Simulation summary

crystal, symmetry, case, expt., functional, calculated electronic band gap [eV]
Sn2TeS6, P-31m, -, -, HSE12s, 1.42
Cu2Au2In5Sn3, No. 42, -, -, PBEsol, 0.00
(010) CaMg5Cu2 surface, No. 71, film thickness 12.3 Å, -, r2SCAN-L, 0.00
AgInTe2, No. 4, -, AgInTe2 (I-42d): band gap 0.96 eV, HSE06, 0.69
(10-10) Sc4RhCu2Ga surface, No. 166, film thickness 5.3 Å, -, HSE06, 0.00
B2PSb, R3m, "(11-20) surface, 5.2 Å film", -, LAK, 0.00
(010) Ca3Pt4Si2 surface, No. 12, film thickness 4.2 Å, -, rMS-RPBEl, 0.00
Sr2Rh, -, "(111)-oriented film, ~8 Å thick, outermost Sr replaced by Na", -, WC, 0.53